Mo2WTaN4 [Amm2] was studied in PBEsol, where its lowest ω_opt(Γ) (< 0 if imaginary) equals 119.4 1/cm, its total EPC strength λ equals 1.033 and its electron MFP at room temperature equals 3.095 nm. L12 Fe3Ga [Pm-3m] (+2% biaxial strain in the (001) plane) was studied in HSE03, where its lowest ω_opt(Γ) (< 0 if imaginary) equals 187.3 1/cm. ZrHfLu4N6 [C2/m] was studied in HSE06, where its average volume per atom equals 12.7 Å³/atom. Within MACE-MPA-0 (machine-learned potential), 3R-CuLaO2 (uniaxial strain ε = +1% along [11-20]) (remark: without LO-TO splitting) is found to have an ω_max(Γ) of 619 1/cm. When unstrained CuLaO2 (3-layer polytype, R-3m) is measured, the highest zone-centre phonon is 652 cm⁻¹ (powder, Raman). NbMo [Imma] was studied in r²SCAN (remark: without LO-TO splitting), where its ω_max(Γ) equals 253 1/cm. In3Pd2 [P-3m1] (under biaxial strain of -2.4% in the (0001) plane) was studied in HSE03, where its lowest ω_opt(Γ) (< 0 if imaginary) equals 93.41 1/cm. Within PBEsol, TaLiO2 [P63/mmc] is found to have a lowest ω_opt(Γ) (< 0 if imaginary) of 53.16 1/cm, a one-third of the trace of the high-frequency dielectric tensor of 7.707, a long-wavelength refractive index n∞ averaged over polarisation directions of 2.776 and a birefringence (ne − no) of -1.158. Ni3La2Ge [P-6m2] (under biaxial strain of -1% in the (0001) plane) was studied in HSE06, where its density of states within about 0.2 eV of the Fermi energy equals 0.437 states/eV per atom, its strain energy Es equals 2.359 meV/atom and its average in-plane normal stress (+ tensile, − compressive) equals -2.026 GPa. Within r²SCAN, TiScMg [I4mm] (remark: without LO-TO splitting) is found to have an ω_max(Γ) of 250 1/cm. Within r²SCAN, Zn3Cu2Mg [P6/mmm] is found to have a density of states within about 0.2 eV of the Fermi energy of 0.258 states/eV per atom, an orientationally averaged unscreened plasma frequency of 6.810 eV, an in-plane Drude plasma frequency of 6.134 eV, a bare c-axis plasma frequency ωp,c of 7.992 eV, an orientation-averaged ρλ product of 11.36 10⁻¹⁶ Ω m² and a basal-plane ρλ of 13.29 10⁻¹⁶ Ω m². Within PBEsol, RbKAu2C4 [I4/mmm] (remark: doubtful) is found to have an electron effective mass m* of 0.46 m0. Within HSE06, Zn3PbSSe3 [P3m1] is found to have a calculated lowest direct bandgap of 2.057 eV. Within r²SCAN, NbCsBr6 [R-3m] (remark: without LO-TO splitting) is found to have an ω_max(Γ) of 243 1/cm. Within HSE06, GeC2N4 [Pn-3m] (remark: doubtful: two programs disagree under PBEsol) is found to have a formation energy per atom of 0.28 eV atom⁻¹. KBrCl2 [R-3m] was studied in LDA, where its electron effective mass m* equals 0.87 m0. Al5BN6 [P31m] was studied in r²SCAN, where its lowest ω_opt(Γ) (< 0 if imaginary) equals 267.5 1/cm, its κl,avg (300 K) equals 122.7 W/mK, its lattice contribution to the thermal conductivity normal to the c axis at room temperature equals 119.1 W/mK, its κL along the c axis at room temperature equals 129.8 W/mK and its lattice thermal conductivity (κxx + κyy + κzz)/3 at room temperature with one isotope per element equals 123.3 W/mK. Within LDA, CrF6 [R-3] (external pressure of 1 GPa) (remark: without LO-TO splitting) is found to have an ω_max(Γ) of 713 1/cm. Rb2LiMoF6 [Fm-3m] (on the lattice of K2LiMoF6) was studied in HSE06, where its magnetic moment equals 0.30 μ_B/atom. CaZrO3 [R-3c] was studied in LDA, where its one-third of the trace of the high-frequency dielectric tensor equals 4.652, its long-wavelength refractive index n∞ averaged over polarisation directions equals 2.157 and its birefringence (ne − no) equals -0.040. Measurements on CaZrO3 (orthorhombic perovskite, Pnma) find a refractive index of 2.06 (at 589 nm, greatest principal value). Within PET-OMat-S+D3(BJ) (machine-learned potential), Bi4Rh4Se3S [R3] is found to have a transverse acoustic velocity vT in polycrystalline form of 2.321 km s⁻¹ and a θD from elastic constants of 281.9 K. AgYSe2 [P212121] was studied in HSE06, where its formation energy per atom equals -1.44 eV atom⁻¹. zinc-blende ZnSe [F-43m] was studied in MACE-MPA-0 (machine-learned potential), where its average volume per atom equals 23.7 Å³/atom. Experiment gives it a volume of 22.76 Å³/atom (diffraction). Ga3B2As4Sb [R3m] was studied in PET-MAD-S 1.6 (machine-learned potential), where its formation energy per atom equals -0.02 eV atom⁻¹. Within HSE06, Cu2Pd [C2/m] (uniaxial strain ε = +2.4% along [100]) is found to have a calculated electronic band gap of 0.00 eV. Within HSE06, BaRuIn3 [Pm-3m] (remark: without LO-TO splitting) is found to have an ω_max(Γ) of 254 1/cm. Within PBEsol, Sn2Mg2Se3Te [Cm] (under biaxial strain of -2% in the (100) plane) is found to have an average volume per atom of 24.3 Å³/atom. Ga4Ti2Lu [I4/mmm] (+3.6% strain along [001], no Poisson relaxation) was studied in rMS-RPBEl, where its density of states within about 0.2 eV of the Fermi energy equals 0.829 states/eV per atom, its strain energy Es equals 12.68 meV/atom and its axial stress under uniaxial loading (tensile positive) equals 5.469 GPa. HfCuSn [P-6m2] was studied in SevenNet-l3i5 (machine-learned potential), where its elastic constant C44 equals 48.91 GPa, its Hill-averaged Poisson ratio equals 0.365, its longitudinal wave velocity of the polycrystalline aggregate equals 3.944 km s⁻¹, its transverse acoustic velocity vT in polycrystalline form equals 1.819 km s⁻¹ and its θD from elastic constants equals 228.5 K. Within PET-MAD-S 1.6 (machine-learned potential), VScO4 [C2/m] is found to have a lowest ω_opt(Γ) (< 0 if imaginary) of -179.4 1/cm. Within r²SCAN, Sn2ZnMg3O8 [R-3m] is found to have a low-frequency dielectric constant of 10.3. Within LDA, Hg2SSe [P63mc] is found to have a calculated electronic band gap of 0.00 eV. CaTiO3 [R-3] was studied in PBEsol, where its G_Hill equals 63.16 GPa, its E_VRH equals 165.8 GPa, its elastic constant C11 equals 274.1 GPa, its elastic constant C12 equals 133.9 GPa, its elastic constant C13 equals 83.16 GPa and its elastic constant C33 equals 206.7 GPa. Experiment gives CaTiO3 (perovskite, Pnma) a shear modulus of 104 GPa (isotropic aggregate).